{"compound": "TiHf2Se6", "system": "vanadium substitutional on titanium in a sheet, 1 in 4", "method": "r²SCAN+D3(BJ)", "remark": "doubtful: the moment doesn't fit the electron count, so bands are partly filled on this k-mesh", "calculated widest gap near the Fermi level [eV]": 0.379, "calculated gap between filled and empty levels [eV]": 0.000}
{"compound": "NiMn2Cr", "space_group": "Fm-3m", "method": "DFT-r2SCAN", "remark": "doubtful: the run may have ended in a false, metastable or unconverged electronic or spin state", "formation energy [eV/atom]": 0.22}
{"compound": "Ga6P3As2Sb", "space_group": "Pmm2", "system": "neutral Ga vacancy (site 3 of 6), 24-atom cell", "method": "SCAN+rVV10", "remark": "doubtful: the moment doesn't fit the electron count, so bands are partly filled on this k-mesh", "calculated widest gap near the Fermi level [eV]": 0.289, "calculated gap between filled and empty levels [eV]": 0.000}
{"compound": "Ag2ZrHf (110)", "space_group": "P4mm", "system": "9.7 Å film", "method": "PET-OMAD-S (machine-learned potential)", "surface energy [J/m2]": 1.65}
{"compound": "PbBiRu", "space_group": "Fdd2", "method": "r²SCAN+rVV10+SOC", "density of states within about 0.4 eV of the Fermi level [states/eV per atom]": 0.675}
{"compound": "NiAu2", "space_group": "C2/m", "system": "(001) surface, 6.7 Å film", "method": "HISS", "remark": "doubtful: it includes the strain energy of another functional's geometry", "surface energy [J/m2]": 0.93}
{"compound": "GaAl3P2As2", "space_group": "I4/mmm", "method": "DFT (LDA)", "remark": "doubtful: it includes the strain energy of another functional's geometry", "energy of mixing from Al2PAs and Ga2PAs in the P4/mmm structure [meV/atom]": 11.08}
{"compound": "Ba2F2BrI", "space_group": "P4mm", "system": "neutral vacant barium site (Va_Ba) (site 1 of 2), 24-atom cell", "method": "DFT-r2SCAN", "net spin moment of the cell [μB]": 2, "largest spin moment on one atom [μB]": 1.053}
{"compound": "Cu2IrMg3 (10-10)", "space_group": "P-3m1", "system": "11.4 Å film", "method": "DFT-r2SCAN", "density of states within about 0.2 eV of the Fermi level [states/eV per atom]": 0.345}
{"compound": "Ru4CrTi3", "space_group": "P4/mmm", "method": "DFT-r2SCAN", "volume [Å³/atom]": 14.2}
{"compound": "MgCa4", "space_group": "Cc", "method": "SOGGA", "density of states within about 0.4 eV of the Fermi level [states/eV per atom]": 1.173}
{"compound": "ZnNbTi2", "space_group": "I4/mmm", "method": "PBEsol+DMFT", "largest lasting moment of a d shell in the paramagnet [μB]": 0.218, "largest instantaneous moment of a d shell [μB]": 1.774}
{"compound": "Ge2TeSSe2", "space_group": "P21", "method": "DFT (LDA)", "remark": "doubtful: it includes the strain energy of another functional's geometry", "formation energy [eV/atom]": -0.16}
{"compound": "AlCr3Hf2", "space_group": "R-3m", "system": "zinc substitutional on aluminum (Zn_Al), 1 in 4", "method": "AM05", "density of states within about 0.4 eV of the Fermi level [states/eV per atom]": 1.123}
{"compound": "α-Bi2Rh (001)", "system": "9.3 Å film", "method": "DFT-HSE06", "work function [eV]": 4.38}
{"compound": "monoclinic CsSnCl3", "space_group": "P21/c", "expt.": "volume = 34.30 Å³/atom (diffraction)", "method": "DFT-PBEsol", "volume [Å³/atom]": 33.5}